## Na2Cr2O7 (C2/m)
r2SCAN results
magnetic moment: 0.00 Bohr magnetons per atom

## CsIrF6 (I-4m2)
r2SCAN results
remark: the magnetic order is undecided
magnetic moment: 0.00 Bohr magnetons per atom

## SrPd<sub>2</sub>Sn<sub>2</sub> (P4/nmm)
r2SCAN results
E<sub>form</sub>: -0.75 eV/atom

## Ca4Gd3I17 (P1)
r2SCAN results
remark: the magnetic order is undecided
largest local moment: 7.01 Bohr magnetons
magnetization: 0.21 T
ferromagnetic stabilization energy relative to the lowest competing magnetic order: 0.0 meV per magnetic atom

## FeCo<sub>2</sub>Be (P4/mmm)
r2SCAN results
magnetic moment: 0.00 Bohr magnetons per atom

## Ba<sub>2</sub>TiPoO<sub>6</sub> (R3)
r2SCAN+rVV10 results
E<sub>form</sub>: -2.74 eV/atom

## GeH<sub>4</sub> (I-43m)
r2SCAN+D4 results
E<sub>latt</sub>: 15.3 kJ mol⁻¹

## MoFeP (P-62m), no spin
r2SCAN results
elastic shear modulus: 137 GPa
Young modulus: 353 GPa

## TaOsSi (F-43m)
r2SCAN results
theoretical density: 12.71 g/cm³
energy relative to competing phases: 310 meV atom⁻¹
atomization energy per atom: 7.21 eV/atom
total density of states (TDOS) at E<sub>F</sub>: 1.16 per eV per atom

## Li<sub>2</sub>S<sub>2</sub>O<sub>6</sub> (R-3)
r2SCAN results
theoretical density: 1.88 g/cm³
energy relative to competing phases: 101 meV atom⁻¹
atomization energy per atom: 4.28 eV/atom

## RbHgF4 (I41/a)
r2SCAN results
volume: 17.1 Å3/atom

## NaZnPO4 (P21/c)
r2SCAN results
volume: 13.6 Å3/atom
observed: volume = 12.75 Å³/atom (diffraction)

## SrBi<sub>2</sub>O<sub>6</sub> (P-31m)
HSE06 results
E<sub>form</sub>: -1.31 eV/atom

## Na<sub>2</sub>Al<sub>3</sub>F<sub>11</sub> (Cmcm)
r2SCAN+rVV10 results
magnetic moment: 0.00 Bohr magnetons per atom

## Sr<sub>2</sub>GeO<sub>4</sub> (P2<sub>1</sub>/m)
PBE results
calculated bandgap energy: 3.21 eV

## Li<sub>2</sub>TiTeO<sub>6</sub> (R3)
r2SCAN results
calculated smallest direct gap: 3.52 eV
observed: Li2TiTeO6 (Pnn2): band gap = 3.67 eV

## Ni<sub>2</sub>Se (Fm-3m)
PBE results
elastic shear modulus: 24 GPa
Young modulus: 67 GPa

## LiAg<sub>2</sub>TiCl<sub>6</sub> (C2/m)
r2SCAN+U+rVV10 results
E<sub>form</sub>: -1.39 eV/atom

## Nb(BO<sub>3</sub>)(TeO<sub>3</sub>) (P3)
HSE06 results
volume: 13.4 Å3/atom

## MgTi<sub>2</sub>Tl (P4/mmm)
r2SCAN results
magnetic moment: 0.00 Bohr magnetons per atom

## TiNi<sub>4</sub>Si (Cmmm)
r2SCAN results
elastic shear modulus: 95 GPa
Young modulus: 248 GPa

## CoCrO(AsO<sub>4</sub>) (C2/c)
r2SCAN+U results
E<sub>form</sub>: -1.71 eV/atom

## Cs<sub>2</sub>MnFeCl<sub>6</sub> (C2/m)
r2SCAN+U results
E<sub>form</sub>: -1.83 eV/atom

## YCuSe<sub>2</sub> (P3m1)
r2SCANh results
E<sub>form</sub>: -1.49 eV/atom